DFT results

crystal; symmetry; case; method; calculated smallest direct gap [eV]; measured
GaAl2N3; P-3m1; -; PBE0@PBE; 6.194; GaAl2N3 (alloy, P63mc): band gap 4.87 eV (film, optical transmittance and reflectance)
tetragonal Ga2ScYN4; P4mm; -; GW (G0W0 from PBE); 1.353; -
cubic Na2O (sodium oxide); Fm-3m; -; GW (G0W0 from PBE); 3.667; -
tetragonal AlGa2N3; I-4m2; -; PBEsol; 2.414; AlGa2N3 (alloy, P63mc): band gap 4.09 eV (film, photoluminescence peak)
trigonal AlY2N3; P-3m1; -; PBE+rVV10L; 1.470; -
rhombohedral CdGeN2 (cadmium germanium nitride); R-3m; using the ZnGeN2 cell parameters; PBE0@PBE; 3.507; -
tetragonal ordered Mg0.5Zn0.5O; P-4m2; -; PBE; 1.716; Mg0.5Zn0.5O (alloy, P63mc): band gap 4.5 eV (film)
rock-salt lithium chloride; -; -; GW (G0W0 from PBEsol); 9.084; band gap 9.4 eV